DFT results

Crystal  Symmetry  Case  Method  Remark  Result  measured
MgZn3SeTe3  Amm2  -  HSEsol  -  computed smallest direct gap 1.466 eV  -
MgMoN2  P63/mmc  biaxially strained by +3% in the (0001) plane  DFT (PBEsol)  doubtful: the gap is so narrow that the bands may be inverted  mean electron mass 0.54 electron masses  -
BaCaCo2O8  C2  -  HSE06 hybrid DFT  -  net moment 0.17 μB per atom  -
D022 VPt3  I4/mmm  spins ferromagnetic  DFT (PBEsol)  -  energy of formation -0.47 eV per atom  VPt3 (I4/mmm): formation enthalpy -110 kJ/mol (direct synthesis calorimetry at 1473 K)
cesium tetrafluoromanganate(II)  I4/mmm  -  SevenNet-0 (machine-learned potential)  -  shear modulus (Hill average) 14.86 GPa; Young's modulus (Hill average) 38.17 GPa; elastic constant C11 54.43 GPa; elastic constant C12 20.44 GPa; elastic constant C13 18.12 GPa; elastic constant C33 44.82 GPa  -
Ag7Al  Pmmm  -  DFT (PBEsol)  -  energy of formation -0.04 eV per atom  -
Hf2B3C  Imm2  -3% uniaxial strain along [010], other dimensions held  DFT (PBEsol)  -  density of states within about 0.2 eV of the Fermi level 0.272 states/eV per atom; energy relative to the unstrained cell 10.94 meV/atom; uniaxial stress, positive in tension -12.76 GPa  -
FeCo2Ga  Fm-3m  biaxially strained by -1.6% in the (001) plane  DFT (PBEsol)  -  net moment 1.24 μB per atom  unstrained FeCo2Ga (Fm-3m): saturation moment per atom 1.29 μB
MnFe3Se4  P-42m  -  r2SCAN meta-GGA  doubtful  volume 22.4 Å³ per atom  -
NbMn3Ga2C2  P3m1  moments aligned ferromagnetically  r2SCAN meta-GGA  doubtful: it includes the strain energy of another functional's geometry  energy of formation -0.22 eV per atom  -
calcite-type aluminum orthoborate  R-3c  -  r2SCAN meta-GGA  -  volume 7.9 Å³ per atom  volume 7.91 Å³/atom (diffraction)
HfMnPd6  P4/mmm  -  HSE12s  -  computed band gap 0.00 eV  -
Fe4ZnGa3  R-3m  -  DFT (PBEsol)  -  lattice constant a 4.040 Å; lattice constant c 19.80 Å; density 8.860 g/cm³; mean distance to the nearest neighbour 2.467 Å; shortest distance from Ga to its first shell of neighbours 2.461 Å; longest distance from Ga to its first shell of neighbours 2.486 Å  -
Sc2Au4Cd3  P-3m1  -  DFT (PBEsol)  -  lowest optical phonon at the zone centre (negative if imaginary) 35.25 cm⁻¹  -
Li7NbO6  R3  +2% biaxial strain in the (11-20) plane, other dimensions held  HSE06@PBE  -  computed band gap 5.74 eV  -
Mg3NbAu4  P4/mmm  -  PET-MAD-S 1.6 (machine-learned potential)  -  bulk modulus 94 GPa  -